{"compound": "PdK2Br4", "space_group": "P4/mmm, No. 123", "method": "DFT-HSE06", "calculated band gap [eV]": 2.56, "experiment": "optical gap = 1.82 eV (single crystal, 8 K, optical absorption)"}
{"compound": "V7O8", "space_group": "C2, No. 5", "method": "r2SCAN+U", "density ρ [g/cm³]": 5.18, "decomposition energy (negative if stable) [meV atom⁻¹]": 10}
{"compound": "GdPtPb", "space_group": "P-62m", "method": "DFT-r2SCAN", "net magnetic moment μ [Bohr magnetons per atom]": 0.00}
{"compound": "ScCo4As2", "space_group": "P42/mnm", "system": "double counting: fixed, kelvin: 600", "method": "PBEsol+DMFT at 600 K with a fixed double counting, paramagnetic", "paramagnetic DMFT band gap [eV]": 0.0, "DMFT mass enhancement": 1.6, "DMFT electronic specific heat coefficient per formula unit [mJ/(mol K²)]": 41.4, "maximum persistent local moment μ_loc (one Cartesian component, paramagnetic DMFT) [μ_B]": 0.4, "max. local √⟨m_z²⟩ (DMFT) [μ_B]": 1.48}
{"compound": "rhombohedral B4C", "space_group": "R-3m", "method": "r2SCAN+rVV10", "ΔEf [eV per atom]": -0.05, "experiment": "formation enthalpy = -71 kJ/mol, or -0.147 eV/atom (298 K)"}
{"compound": "Co2CsTe2", "space_group": "Cmmm, No. 65", "method": "DFT-r2SCAN", "ΔEf [eV per atom]": -0.39}
{"compound": "CoCsO2", "space_group": "I-42d, No. 122", "method": "r2SCAN+U+rVV10 fit to orders, Monte Carlo", "Néel temperature from energy mapping [K]": 728, "experiment": "CoCsO2 (Cmce): Néel temperature = 423.7 K (by muon-spin relaxation)"}
{"compound": "VLiS2", "space_group": "R-3m, No. 166", "method": "DFT-HSE06", "calculated band gap [eV]": 1.57}
{"compound": "SbOF", "space_group": "Pnma", "method": "DFT-PBE", "density ρ [g/cm³]": 4.60, "decomposition energy (negative if stable) [meV atom⁻¹]": 15, "cohesion energy [eV per atom]": 4.09}
{"compound": "RbAgNi2F6", "space_group": "Fm-3m", "method": "r2SCAN+U fit to orders, Monte Carlo", "Néel temperature from energy mapping [K]": 189}
{"compound": "ScMg3N3", "space_group": "P63/mmc, No. 194", "method": "DFT-r2SCAN", "calculated minimum direct band gap [eV]": 2.69}
{"compound": "AuRbS", "space_group": "P-6m2, No. 187", "method": "r2SCAN+rVV10", "density ρ [g/cm³]": 6.66, "cohesion energy [eV per atom]": 3.28, "N(EF) [per eV per atom]": 0.037}
{"compound": "BaSi2O5", "space_group": "Cmc21, No. 36", "method": "DFT-PBE", "net magnetic moment μ [Bohr magnetons per atom]": 0.00}
{"compound": "Pt2ThB2C", "space_group": "I4/mmm, No. 139", "method": "DFT-r2SCAN", "modulus of rigidity [GPa]": 101, "modulus of elasticity [GPa]": 265}
{"compound": "CdBaS2", "space_group": "Pnma, No. 62", "method": "DFT-r2SCAN", "ΔEf [eV per atom]": -1.62}
{"compound": "Ba2TiReO6", "space_group": "R-3m", "method": "DFT-r2SCAN", "ΔEf [eV per atom]": -2.81}